| crystal | case | theory | remark | electron affinity (EA) [eV] | lab value |
|---|---|---|---|---|---|
| MgZn2Te3 | (100) film, about 11 Å thick ({110} on the underlying cubic axes), with Se for the outermost Te | LDA | - | 3.92 | - |
| 2H-tungsten disulphide | sheet, number of layers: 1 | rev-vdW-DF2 | - | 4.01 | WS2 (R3m): electron affinity = 3.62 eV (film, 1 layer, inverse photoemission with UPS) |
| 1T-SnSSe | sheet, 2 monolayers | LDA | doubtful | 5.33 | - |
| HT-clinoenstatite magnesium metasilicate (0 0 1) surface | 9.8 Å slab | PBEsol | - | 3.18 | - |